Simulation summary

1. Na6Mg2Al2HfSnO12 in C2: r2SCAN formation energy per atom -2.59 eV per atom
2. Hf23In12 in P-62m, no spin: r2SCAN formation energy per atom -0.15 eV per atom
3. germanium ditelluride in P2$_{1}$/c, No. 14: r2SCAN+rVV10 formation energy per atom -0.02 eV per atom
4. Pb$_{2}$BiVO$_{6}$ in Cmc2$_{1}$, No. 36: r2SCAN formation energy per atom -1.80 eV per atom
5. BaAgAuGeS$_{4}$ in C2, No. 5: r2SCAN formation energy per atom -0.90 eV per atom
6. In2Nb3HS6 in P-3c1: r2SCAN+rVV10 formation energy per atom -1.01 eV per atom
7. BaPbS$_{2}$ in R$\bar{3}$m, No. 166: r2SCAN+rVV10 formation energy per atom -1.54 eV per atom
8. LaBi$_{2}$Se in Cmcm, No. 63: rev-vdW-DF2 formation energy per atom -0.99 eV per atom
9. La$_{2}$Cu$_{2}$Te in R$\bar{3}$m, No. 166: r2SCAN formation energy per atom -0.82 eV per atom
10. Hf$_{2}$ZrNbWC$_{5}$ in P6$_{3}$mc, No. 186: r2SCAN formation energy per atom -0.79 eV per atom
11. ScMgPt$_{2}$ in Fm$\bar{3}$m, No. 225: r2SCAN formation energy per atom -1.13 eV per atom
12. ilmenite-type sodium metaniobate: r2SCAN formation energy per atom -2.74 eV per atom; vs measured: NaNbO3 (orthorhombic perovskite, Pbcm): formation enthalpy = -1299 kJ/mol, or -2.692 eV/atom (powder, 298 K, oxide melt solution calorimetry with thermochemical cycle)